When orthorhombic Ga3 O20 P6 Rb1 (C222_1) is calculated with r²SCAN, the volume is 13.2 Å³/atom. When it is measured, the volume is 13.16 Å³/atom (298 K, diffraction).

When tetragonal Ga4 Mg4 Sr1 (P4_2/nmc) is calculated with r²SCAN, the volume is 22.7 Å³/atom.

We ran r2SCAN+rVV10 on Cs3Na2Br5 (Immm) and found that its volume is 35.4 Å³/atom.

We ran r2SCAN+rVV10 on tetragonal As2 Sr3 (I-42d) and found that its volume is 32.0 Å³/atom.

We ran r²SCAN on NbV2Pd8 (C2/m) and found that its volume is 14.9 Å³/atom.

When rhombohedral Ba8 Sb6 Sr1 (R-3) is calculated with r2SCAN+rVV10, the volume is 43.4 Å³/atom.

We ran r²SCAN on hexagonal Eu1 H2 (P6_3/mmc) and found that its volume is 12.6 Å³/atom. Measurements on Eu1 H2 (Pnma) find a volume of 14.20 Å³/atom (diffraction).

When hexagonal Pt2 Sb1 Sn1 (P-6m2) is calculated with r²SCAN, the volume is 20.5 Å³/atom.

We ran r²SCAN on Sr3Au2Ga9 (Immm) and found that its volume is 20.8 Å³/atom.

We ran r²SCAN on tetragonal Ag3 Cu1 Mg4 (P4/mmm) and found that its volume is 17.3 Å³/atom.

We ran r2SCAN+rVV10 on orthorhombic Ce1 In1 S5 Sr2 (Cmc2_1) and found that its volume is 24.9 Å³/atom.

We ran r²SCAN on tetragonal C1 Fe2 Ga2 Sc1 (P4/mmm) and found that its volume is 13.3 Å³/atom.

When orthorhombic Fe5 Mn2 O24 Si8 (Pnnm) is calculated with r2SCAN+U, the volume is 11.8 Å³/atom.

When monoclinic I8 Na1 Np1 Sn2 (P2/m) is calculated with r2SCAN+U, the volume is 43.2 Å³/atom.

We ran r²SCAN on hexagonal O8 Ti3 Zn2 (P6_3mc) and found that its volume is 10.9 Å³/atom.

We ran r²SCAN on orthorhombic Mg1 Pd1 Zn1 (Cmcm) and found that its volume is 15.2 Å³/atom.

We ran r2SCAN+rVV10 on rhombohedral Cl4 F1 H3 Rb8 (R-3m) and found that its volume is 29.9 Å³/atom.

We ran r²SCAN on Au2MnIn (Fm-3m) and found that its volume is 18.0 Å³/atom.

When YFe3 (P63/mmc) is calculated with r²SCAN, the volume is 15.8 Å³/atom.

When Sc11Ir4Sn9 (Cmmm) is calculated with r²SCAN, the volume is 20.8 Å³/atom.

We ran r²SCAN on orthorhombic Ac2 In1 Na1 S5 (Cmc2_1) and found that its volume is 24.8 Å³/atom.

We ran r²SCAN on triclinic B7 Cs1 Li4 Na2 O14 (P-1) and found that its volume is 10.9 Å³/atom. In the lab, it shows a volume of 10.89 Å³/atom (296 K, diffraction).

We ran r²SCAN on Y8GeAs3Se4 (R-3m) and found that its volume is 24.5 Å³/atom.

We ran r2SCAN+U on monoclinic Ag1 O8 Pu1 S2 (C2/m) and found that its volume is 14.3 Å³/atom.